First-principles data

formula	symmetry	case	theory	remark	result	expt.
Y$_{2}$GaAl$_{2}$N$_{5}$	R3m, #160	-	GGA-PBEsol	-	electron band mass 0.23 m_0	-
Lu$_{3}$Pt$_{2}$PdBi$_{3}$	Imm2, #44	-	PET-OMat-S (machine-learned potential)	-	bulk modulus 88 GPa	-
MgZnO2	Cm	-	r²SCAN	-	d$_{min}$(Mg–first shell) 1.958 Å; longest Mg bond length in the first coordination shell 1.971 Å	-
ordered MoSe$_{1.5}$Te$_{0.5}$	Pmn2$_{1}$, #31	-	PBE+D3(BJ)	doubtful	electron band mass 0.50 m_0	-
WTiCAl	R3m, #160	-	MACE-MPA-0 (machine-learned potential)	-	cell volume per atom 13.7 Å^3/atom	-
ordered Cd$_{0.6}$Zn$_{0.4}$S	R3m, #160	[11$\bar{2}$0] axis strained by +2%, remaining dimensions unchanged	GGA-PBE	-	hole effective mass (harmonic mean over directions) 0.364 m_0; total energy per atom referenced to zero strain 2.114 meV/atom; σ (uniaxial, tension positive) 1.706 GPa	-
WGe2	I4/mmm	at 1.5 GPa	PW91	-	DOS within ~0.2 eV of E$_{F}$ 0.274 states/eV per atom; ⟨v$_{F}$⟩ 4.630 10⁵ m/s	-
SnGe5N8	Pm	-3.6% biaxial strain in the (001) plane, other dimensions held	r²SCAN	-	calculated direct gap E$_{g}$,dir 2.352 eV	-
WMoS$_{2}$Se$_{2}$	-	2D form	LDA	-	valence band maximum below the vacuum level 5.88 eV	-
AgTlSTe	P1, #1	-	PET-OMat-S (machine-learned potential)	-	cell volume per atom 31.1 Å^3/atom	-
V$_{3}$Hf$_{2}$Ta$_{3}$C$_{8}$	Pm, #6	+3% (100) biaxial strain	GGA-PBE	doubtful	total energy per atom referenced to zero strain 34.96 meV/atom	-
Hf$_{3}$Se$_{5}$S	-	2D form, both in-plane lattice constants changed by +1.6%	GGA-PBE	-	electron affinity (EA) 4.91 eV	-
nickeline (NiAs)	P6$_{3}$/mmc, #194	-2.4% (0001) biaxial strain	SevenNet-0 (machine-learned potential)	-	lowest optical phonon frequency at Γ (imaginary shown as negative) 116.8 cm⁻¹	-
CoNbS$_{4}$	P$\bar{6}$m2, #187	-	PBE+D3(BJ)	-	DOS within ~0.2 eV of E$_{F}$ 0.749 states/eV per atom	-
PbCO$_{3}$	Pnma, #62	-	LDA	-	calculated band-gap energy 2.94 eV	band gap 4.4 eV
ordered W$_{0.125}$Mo$_{0.875}$N	P3m1, #156	-0.5% (0001) biaxial strain	r²SCAN	-	DOS within ~0.4 eV of E$_{F}$ 0.362 states/eV per atom; total energy per atom referenced to zero strain 1.021 meV/atom; mean in-plane normal stress in the tension-positive convention -3.161 GPa	-
InGaAsP	Cm	-3% biaxial strain in the (010) plane, other dimensions held	HSE06@PBE	-	calculated band-gap energy 1.09 eV	-
ScSbS$_{3}$	-	2D form	revTPSS	-	electron affinity (EA) 4.27 eV	-
eta-AuSn4	Ccce	-0.8% biaxial strain in the (010) plane	PET-OMAD-S (machine-learned potential)	-	cell volume per atom 24.6 Å^3/atom	unstrained AuSn4 (Aea2): volume 24.84 Å³/atom (diffraction)
CoNi$_{3}$GeSi$_{3}$	Pm, #6	external pressure of 3 GPa	PW91	-	DOS within ~0.2 eV of E$_{F}$ 0.268 states/eV per atom	-
Sn$_{2}$GeTe$_{3}$	P$\bar{3}$m1, #164	sheared by +1.8% between the [1$\bar{1}$00] and [11$\bar{2}$0] axes	rSCAN	-	calculated direct gap E$_{g}$,dir 0.195 eV	-
InGaSbAs	P3m1	-	LDA	-	density 5.731 g/cc; nearest-neighbor distance averaged over all atoms 2.581 Å; a 4.246 Å; c lattice constant 7.076 Å; average Sb-site bond length (4 nearest neighbors) 2.688 Å	-
orthorhombic tridymite (SiO$_{2}$)	C222$_{1}$, #20	sheared by +1.12% between the [001] and [010] axes	Vashishta (force field)	-	total energy per atom referenced to zero strain -4.067 meV/atom; stress in shear 0.993 GPa	-
As$_{2}$Se$_{3}$	-	2D form	GGA-PBE	-	a 3.775 Å; b 9.707 Å; nearest-neighbor distance averaged over all atoms 2.520 Å; thickness t measured between outermost atomic centres 5.784 Å; d$_{min}$(Se–first shell) 2.435 Å; longest Se bond length in the first coordination shell 2.830 Å	-